Simulation summary

formula	symmetry	case	method	calculated bandgap [eV]	experimental value
Ga1 Li4 Se8 Tl3	R3m, #160	-	DFT (PBE)	0.00	-
ZnSnAs2	I-42d	on the lattice of ZnGeAs2	PBE+D3(BJ)	0.43	unstrained ZnSnAs2 (chalcopyrite, I-42d): band gap = 0.73 eV (300 K)
BaBrI	F-43m	on the lattice of BaClI	HSE06@PBE	5.06	unstrained BaBrI (Pnma): optical gap = 5.35 eV (exciton peak in VUV luminescence excitation spectrum)
Mo2S3Se	P-6m2	P-6m2 order with 20% unlike pairs	DFT (r2SCAN)	0.39	Mo2S3Se (alloy, P63/mmc): optical gap = 1.79 eV (1 layer, photoluminescence)
Co4 Nb1 Ti1	R-3m, #166	-	WC	0.00	-
Ce1 Cu2 Ge2	I4/mmm, #139	-	DFT (PBE)	0.00	band gap = 0 eV (a metal, no gap)
orthorhombic tridymite (SiO2)	C2221	-	DFT (PBE)	5.53	SiO2 (phase not stated): band gap = 9.0 eV (indirect)
Mg1 O8 Sn1 Ta2	Amm2, #38	-	DFT (PBE)	2.21	-